DFT results

K1 Li1 O6 Ta2 (R3), uniaxially strained by +3% along [0001], zero transverse strain
functional: mBJ
theoretical smallest direct gap: 4.013 eV

Cd1 O3 Sn1 (R32), biaxial ε∥ = +3%, (11-20) plane
functional: GGA-PBE
strain normal to the (11-20) plane: -3.026 %

In2ClI (Amm2), +1.5% uniaxial strain along [010]
functional: LDA
hole mass (harmonic mean over directions): 0.226 m_e
energy relative to the unstrained cell: 0.340 meV/atom
uniaxial stress, positive in tension: 0.239 GPa

Nb2SeTe3, sheet, -0.8% uniaxial strain along a shortest lattice vector
functional: PW91
work function: 5.11 eV

Ga3 S1 Te2 (P-3m1), ordered P-3m1 structure with 17% unlike-atom pairs
functional: PET-MAD-S 1.6 (machine-learned potential)
energy relative to the P-3m1 order with 33% unlike pairs: -5.058 meV/atom

Cr1 Ge3 La1 (P63/mmc), +1.5% [11-20] uniaxial strain
functional: r²SCAN
magnetic moment: 0.37 μB/atom
measured: unstrained Cr1 Ge3 La1 (hexagonal, P63/mmc): saturation moment per atom = 0.25 μB

Al1 O3 Y1 (R32)
functional: GGA-PBEsol
electron effective mass: 0.39 m_e

Al1 N6 Sc2 Y3 (P3m1), biaxial ε∥ = -2%, (0001) plane
functional: GGA-PBE
energy relative to the unstrained cell: 13.39 meV/atom
mean in-plane stress, positive in tension: -8.643 GPa

Pt1 S4 Sn1 (P2/m), biaxial ε∥ = -2.25%, (001) plane
functional: MACE-MPA-0+D3(BJ) (machine-learned potential)
volume: 19.8 Å³/atom

Cu2 Ga1 I1 N2 (I-4m2)
functional: BLYP
density of states within about 0.2 eV of the Fermi level: 0.384 states/eV per atom
shear modulus (Hill average): 28.93 GPa
Young's modulus (Hill average): 78.52 GPa
elastic constant C11: 155.4 GPa
elastic constant C12: 107.6 GPa
elastic constant C13: 56.60 GPa

Li7 Pb2 (Cmmm), -0.75% [100] uniaxial strain
functional: PET-OMat-S (machine-learned potential)
volume: 18.6 Å³/atom
measured: unstrained Li7 Pb2 (P-3m1): volume = 18.66 Å³/atom (diffraction)

VNbO4 (Cmmm), +3% biaxial strain in the (010) plane
functional: vdW-DF-cx
density of states within about 0.2 eV of the Fermi level: 0.604 states/eV per atom
spin polarisation near the Fermi level: 85.96 %
largest spin moment on one atom: 1.575 μB

RhNiAl2 (P4/mmm), -2.4% biaxial strain in the (001) plane
functional: GGA-PBEsol
volume: 12.3 Å³/atom

Pb1 Se1 Sn1 Te1 (P4/mmm), -3% [001] uniaxial strain
functional: r²SCAN
volume: 30.3 Å³/atom

Co1 Ni2 Si6 (Immm), +2% [010] uniaxial strain
functional: LDA
density of states within about 0.2 eV of the Fermi level: 0.159 states/eV per atom

N8 Si1 Zr5 (I-4)
functional: PET-OMat-S (machine-learned potential)
elastic constant C44: 56.93 GPa
Poisson's ratio (Hill average): 0.371

S2 Ta1 (P-3m1), keeping the HfS2 lattice
functional: LDA
bulk modulus: 28 GPa

Fe3 Ni3 Pt2 (P-4m2)
functional: GGA-PBE
magnetic moment: 1.42 μB/atom

B1 C3 Co1 Sc3 (Cm), +0.75% [100] uniaxial strain
functional: LDA
theoretical band gap: 0.00 eV

Al3 As1 Se3 (R3m)
functional: rSCAN
density of states within about 0.2 eV of the Fermi level: 0.510 states/eV per atom

Cl2 Sb2 W1 Zr1 (P-6m2)
functional: PET-OMat-S (machine-learned potential)
remark: doubtful: it includes the strain energy of another functional's geometry
formation energy: -0.69 eV/atom

Ga1 In2 Se3, 2D slab, uniaxial strain of +1% parallel to the shortest primitive vector
functional: HSE06@PBE
theoretical band gap: 2.34 eV

Mo1 S1 Se1 (P-3m1)
functional: LDA
volume: 18.1 Å³/atom

Mg3 O8 Sn2 Zn1 (R-3m), +1.6% [0001] uniaxial strain
functional: GGA-PBEsol
energy relative to the unstrained cell: 1.922 meV/atom
uniaxial stress, positive in tension: 3.616 GPa